{"formula": "hexagonal RbC₈", "sg": "P6/mmm, No. 191", "case": "uniaxial strain ∥ [0001]: +1%", "xc": "SevenNet-l3i5 (machine-learned potential)", "average volume per atom [A^3/atom]": 14.2}
{"formula": "cubic SrPbO₃", "sg": "Pm3̄m, No. 221", "xc": "SevenNet-0 (machine-learned potential)", "average volume per atom [A^3/atom]": 15.8, "measured": "SrPbO3 (Pnma): volume 14.54 Å³/atom (diffraction)"}
{"formula": "monoclinic Ti₃SnO₈", "sg": "C2/m, No. 12", "xc": "rigid-ion Morse (force field)", "average volume per atom [A^3/atom]": 10.8}
{"formula": "orthorhombic ordered GaTe₀.₂₅Se₀.₂₅S₀.₅", "sg": "Fmm2, No. 42", "case": "uniaxial strain ∥ [001]: -1.5%", "xc": "PBEsol", "average volume per atom [A^3/atom]": 22.3}
{"formula": "monoclinic CoPd₃Ge₂Si₂", "sg": "Pm, No. 6", "case": "at 3 GPa", "xc": "r2SCAN", "average volume per atom [A^3/atom]": 14.3}
{"formula": "rhombohedral AgBiSeTe", "sg": "R3m, No. 160", "case": "biaxially strained by -1.2% in the (112̄0) plane", "xc": "PBEsol", "average volume per atom [A^3/atom]": 31.4}
{"formula": "rhombohedral Li₄BiNi₃O₈", "sg": "R3̄m, No. 166", "xc": "PBE+U", "average volume per atom [A^3/atom]": 9.8}
{"formula": "IrAl2", "sg": "P4/mmm", "case": "+3% biaxial strain in the (001) plane", "xc": "MACE-MPA-0 (machine-learned potential)", "average volume per atom [A^3/atom]": 17.9}
{"formula": "CsCl-type RuAl", "case": "biaxially strained by -1.5% in the (111) plane", "xc": "AM05", "average volume per atom [A^3/atom]": 12.9, "measured": "unstrained RuAl (Pm-3m): volume 13.39 Å³/atom (diffraction)"}
{"formula": "rhombohedral ZrMoN₂", "sg": "R3̄m, No. 166", "xc": "MACE-MPA-0 (machine-learned potential)", "average volume per atom [A^3/atom]": 11.3}
{"formula": "orthorhombic GeSb₂S₂Te₂", "sg": "Imm2, No. 44", "xc": "r2SCAN", "average volume per atom [A^3/atom]": 28.8}
{"formula": "rhombohedral AuSbSSe", "sg": "R3m, No. 160", "xc": "PBE+D3(BJ)", "average volume per atom [A^3/atom]": 21.9}